DFT results

| Crystal | Symmetry | Case | Functional | Remark | Result | experiment |
|---|---|---|---|---|---|---|
| wurtz-stannite CdLi₂SiS₄ | - | - | DFT-r2SCAN | - | formation energy per atom -1.14 eV per atom | - |
| WIrGa | F-43m | - | DFT-HSE06 | - | calculated smallest valence-to-conduction band separation at the same k-point 0.53 eV | - |
| hexagonal InGaO3 | P63/mmc | - | DFT-r2SCAN | - | crystallographic density Dx 6.71 g/cm³; ΔE vs. competing phases -2 meV/atom; energy of cohesion 4.72 eV per atom | - |
| tetragonal RhZr₂H₂ | I4/mmm | - | DFT-r2SCAN | - | volume per atom 12.6 Å³ per atom | - |
| tetragonal RuCaSi | P4/nmm | - | linear response in PBEsol | - | total EPC strength 0.20 | - |
| SmRuGe | Pnma | - | DFT-r2SCAN | - | formation energy per atom -0.72 eV per atom | - |
| cubic BiLi₃ | Fm3̄m | - | G0W0 with spin-orbit coupling | - | calculated band-gap energy 0.66 eV | band gap = 0.7 eV (thermal gap) |
| trigonal Ba₂H₂BrF | P3m1 | - | r²SCAN+rVV10 | - | conduction-band effective mass 1.00 m₀ | - |
| tetragonal NbAu₂CuS₄ | P4̄2m | - | DFT-r2SCAN | - | G-modulus 22 GPa; Young's modulus E 56 GPa | - |
| Sc2PS | R-3m | - | DFT-r2SCAN | - | electrical resistivity of a square nanowire 8 nm wide at 300 K (r2SCAN) 31.5 uOhm cm | - |
| Sc3RhC4 | Immm | - | r²SCAN+rVV10, for the best-conducting or the mean polarisation | - | lowest plasmon energy for the most conductive or the average polarisation 12.82 eV | - |
| InTaS2 | P-6m2 | - | DFT-r2SCAN | - | crystallographic density Dx 7.13 g/cm³; ΔE vs. competing phases -25 meV/atom; DOS at EF 0.34 per eV per atom | - |
| monoclinic RuSbAs | P2₁/c | temperature: 300 | Boltzmann equation in PET-OMat, on a structure that the potential relaxed and DFT didn't | - | average phonon thermal conductivity at 300 K from Boltzmann transport with an ML potential 13.64 W/m·K; largest eigenvalue of the κl tensor at 300 K (MLIP + BTE) 15.66 W/m·K; lattice contribution to the thermal conductivity at 300 K, minimized over direction (Boltzmann equation, ML interatomic potential) 9.86 W/m·K; ratio of largest to smallest principal lattice thermal conductivity at 300 K from the phonon Boltzmann equation with a machine-learnt potential 1.59; mean phonon thermal conductivity κph at 300 K for isotopically pure material (Boltzmann transport, machine-learned force field) 14.02 W/m·K; average phonon linewidth-to-frequency ratio at 300 K from the Boltzmann transport equation with a machine-learned interatomic potential 0.4 % | - |
| hexagonal ZrF₃ | P6₃/mcm | - | rev-vdW-DF2 | - | crystallographic density Dx 4.02 g/cm³; ΔE vs. competing phases 334 meV/atom; DOS at EF 0.40 per eV per atom | ZrF3 (phase not stated): density = 4.26 g/cm³ |
| Bi2Pt2O7 | Fd-3m | - | DFT-PBEsol | without LO-TO splitting | highest optical phonon frequency at Γ 633 cm-1 | - |
| PbSb2O6-type CaSb2O6 | P-31m | - | DFT-r2SCAN | - | electronic part of the relative permittivity (εel) 3.36; lowest optical phonon frequency at Γ 142 cm-1; highest Γ-point phonon frequency including LO–TO splitting 707 cm-1 | - |
| rhombohedral Sr₃Ge₂O₄Te₃ | R3m | - | DFT-HSE06 | - | calculated smallest valence-to-conduction band separation at the same k-point 2.31 eV | - |
| TcRh3 | R-3m | - | a learned potential, in random cells that it relaxed and DFT didn't | - | chemical ordering energy from an ML potential on its own optimized structures, without DFT reoptimization 2 meV/atom | - |
| orthorhombic Ga₂BaBr₅Cl | P2₁2₁2₁ | - | DFT-HSE06 | - | calculated band-gap energy 4.41 eV | - |
| rhombohedral BiNaS₂ | R3̄m | - | DFT-r2SCAN | - | volume per atom 24.0 Å³ per atom | - |
| orthorhombic MgSiO₃ | Pbcn | - | DFT-r2SCAN | - | static dielectric constant ε0 6.6 | MgSiO3 (phase not stated): static permittivity = 6 (ceramic, at 1 MHz) |
| tetragonal RuTcTi₂ | P4/mmm | - | DFT-r2SCAN | - | calculated band-gap energy 0.00 eV | - |
| BaSm2PdO5 | P4/mbm | - | DFT-r2SCAN | - | formation energy per atom -2.92 eV per atom | - |
| hexagonal AgCaP | P6̄2m | - | PBEsol, at 300 K with vibrations | - | PBEsol volume at 300 K including vibrational effects 19.45 Å³ per atom | volume = 19.93 Å³/atom (diffraction) |